Pd2Si2Sr [I4/mmm]
functional: DFT-PBEsol
temperature coefficient of resistivity (TCR) due to electron-phonon scattering at room temperature: 0.36 % per K

CaCl2F12 [P4/nbm]
functional: hybrid DFT (HSE06)
theoretical VBM–CBM gap: 3.73 eV

Al2BaBr6Te [P1]
functional: r²SCAN+rVV10
D_calc: 3.78 g/cm3
formation energy with respect to competing phases: 32 meV atom⁻¹
crystal binding energy relative to isolated atoms: 3.62 eV per atom

BiI2LuS2 [Pmmn]
functional: r²SCAN+D4
electron band mass: 0.31 m_0

C2KLi2NaO6 [P-3]
functional: r²SCAN+rVV10
volume per atom: 12.1 A^3/atom

HSi [P2_1/m]
functional: r²SCAN+rVV10
volume per atom: 14.2 A^3/atom
measured: HSi (P-3m1): volume 17.15 Å³/atom (diffraction)

CdInPt [R-3m]
functional: DFT (r2SCAN)
D_calc: 10.74 g/cm3
crystal binding energy relative to isolated atoms: 3.52 eV per atom
density of states at the Fermi level: 0.40 per eV per atom

CN2Sc4Sn [P3m1]
functional: DFT (r2SCAN)
volume per atom: 14.8 A^3/atom

NaSbSe2 [Cc]
functional: DD-RSH-CAM with spin-orbit coupling
theoretical VBM–CBM gap: 1.25 eV
measured: NaSbSe2 (Fm-3m): band gap 1.3 eV (298 K, approximate)

Tm2CdGe2 [P4/mbm]
functional: DFT (r2SCAN)
formation energy: -0.78 eV per atom

NPtSr [P4/mmm]
functional: rev-vdW-DF2
total magnetic moment per atom: 0.00 μB/atom

Fe2InNb [Fm-3m]
functional: r²SCAN+rVV10
volume per atom: 15.1 A^3/atom

half-Heusler LiMgSb
functional: PBEsol, harmonic
lowest zone-centre optic phonon wavenumber calculated with PBEsol (negative when imaginary): 218 cm⁻¹
highest zone-centre vibrational frequency in PBEsol neglecting LO–TO splitting: 277 cm⁻¹
lowest phonon frequency at cell-doubling q-points (PBEsol, negative if imaginary): 55 cm⁻¹
GGA-PBEsol frequency of the leading phonon instability (negative, 0 if absent): 0 cm⁻¹
upper edge of the PBEsol phonon spectrum: 348 cm⁻¹
average phonon frequency (PBEsol): 193 cm⁻¹

I2Sc2Se [P-3m1]
functional: DFT (r2SCAN)
total magnetic moment per atom: 0.00 μB/atom

NaYMgSb2 [P3m1]
functional: r²SCAN, of the electrons alone, at long wavelengths
linear birefringence: 0.121
refractive index (RI): 3.354

B2N4Nd3 [Immm]
functional: DFT (r2SCAN)
formation energy: -1.50 eV per atom